Within RPBE, Heusler Co2FeGe [Fm-3m] is found to have a lattice constant a of 5.794 Å. In experiments on it, a = 5.738 Å.
europium phosphate (EuPO₄) [P2₁/c] was studied in HSE, where its bulk modulus equals 122 GPa. When it is measured, the bulk modulus is 127 GPa (polycrystal).
Ba₃Gd₂P₄S₁₆ [Pbcn] was studied in PBE0, where its spin moment of Gd equals 7.00 μB.
Within GGA-PBE, CeCoIn5 [P4/mmm] is found to have a bulk modulus of 66 GPa. In experiments on it, the bulk modulus is 72.8 GPa.
Within HSE, C12A7 (Ca₁₂Al₁₄O₃₃) [I4̄] (remark: without LO-TO splitting) is found to have a top optical phonon of 933 cm⁻¹.
trirutile cobalt antimonate was studied in r2SCANh, where its volume equals 11.2 Å³ per atom. Experiment gives it a volume of 11.14 Å³/atom (diffraction).
Within revPBE+D3, Ba₂HgS₅ [Pnma] is found to have an energy of formation of -1.26 eV per atom.
spinel LiTi2O4 [Fd-3m] was studied in HSEsol, where its calculated band gap equals 0.26 eV.
antimony sulfobromide (SbSBr) [Pnma] was studied in r²SCAN, where its cohesive energy equals 2.78 eV per atom.
Within r²SCAN, L21 Pd₂HfGa is found to have a lattice constant a of 6.375 Å.
Within HSE, Bi₃(TeO₆)(BO₃) [P6₃] is found to have a calculated band gap of 4.12 eV.
delta-dinickel silicide was studied in AM05, where its volume equals 10.6 Å³ per atom. When Ni2Si (Pnma) is measured, the volume is 10.92 Å³/atom (diffraction).
Within optB86b-vdW, K2FeGe3Se8 [P21] is found to have a volume of 28.1 Å³ per atom. Experiment gives K2FeGe3Se8 (P21) a volume of 28.22 Å³/atom (153 K, diffraction).
rhombohedral antimony(III) telluride was studied in B3LYP (remark: it relaxed far from the starting structure; from a calculation that gave no moduli), where its elastic constant C11 equals 42.9 GPa, its elastic constant C12 equals 9.7 GPa, its elastic constant C13 equals 0.2 GPa, its elastic constant C33 equals 0.2 GPa, its elastic constant C44 equals 0.0 GPa and its elastic constant C66 equals 16.6 GPa.
Within GGA-PBEsol, cadmium chloride (CdCl₂) [R3̄m] is found to have an energy of formation of -1.15 eV per atom. In experiments on CdCl2 (R-3m), the formation enthalpy is -391.5 kJ/mol, or -1.353 eV/atom (C19, 298.15 K).
Within LAK, NaSb [P2₁/c] is found to have an energy of formation of -0.40 eV per atom. As measured, it has a formation enthalpy of -15.8 kcal/mol (monoclinic, 298 K).
rutile (titanium dioxide) was studied in HSE, where its electronic permittivity equals 6.01. Experimentally, it has an electronic permittivity of 7.37 (rutile, weighted mean over directions).
Within revPBE, ferroelectric LiNbO3 [R3c] is found to have an isotropic shear modulus of 45.4 GPa, an isotropic Young's modulus of 117 GPa, an isotropic Poisson's ratio of 0.285, an elastic constant C11 of 164 GPa, an elastic constant C12 of 50.9 GPa and an elastic constant C13 of 47.9 GPa. Measurements on LiNbO3 (R3c) find a shear modulus of 66.86 GPa (trigonal, single crystal, 298 K, Hill average of single-crystal constants, adiabatic, ultrasonic pulse), a Young's modulus of 170 GPa, a Poisson's ratio of 0.25, a C11 of 203 GPa (single crystal, constant field), a C12 of 54 GPa (trigonal, single crystal, 298 K, adiabatic) and a C13 of 75 GPa (trigonal, single crystal, 293 K, ultrasonic).
Within r2SCAN+rVV10, yttrium nickel borocarbide (YNi₂B₂C) [I4/mmm] is found to have a cohesive energy of 6.32 eV per atom.
Within r2SCAN+U, CaFeSi2O6 [C2/c] is found to have an energy of formation of -2.93 eV per atom. When it is measured, the formation enthalpy is -2839.9 kJ/mol (hedenbergite, 298 K).
Within revTPSS, type-I clathrate Ba₄Cu₃Ge₂₀ is found to have a lattice constant a of 10.629 Å. Measurements on Ba4Cu3Ge20 (Pm-3n) find a = 10.676 Å (diffraction).
Within HSEsol, CsTmCdTe₃ [Cmcm] (remark: 4f levels left out) is found to have a calculated least direct gap of 2.18 eV. Measurements on it find a band gap of 2.01 eV (orthorhombic).
Within HSE, D022 VPt₃ [I4/mmm] is found to have a spin moment of V of 1.84 μB and a spin moment of Pt of 0.28 μB. When VPt3 (phase not stated) is measured, the ordered moment is 1 μB (for V, 1.7 K, atomically ordered).
Within r²SCAN, pyrite iron(II) disulfide [Pa3̄] is found to have an isotropic Young's modulus of 328 GPa, an isotropic Poisson's ratio of 0.132, an elastic constant C11 of 399 GPa, an elastic constant C12 of 22.6 GPa, an elastic constant C13 of 22.6 GPa and an elastic constant C33 of 399 GPa. Measurements on it find a Young's modulus of 286.8 GPa (pyrite, 298 K, average value), a Poisson's ratio of 0.15 (pyrite, isotropic polycrystalline average), a C11 of 381.8 GPa (pyrite, single crystal, 298 K) and a C12 of 31 GPa (pyrite, single crystal, 298 K).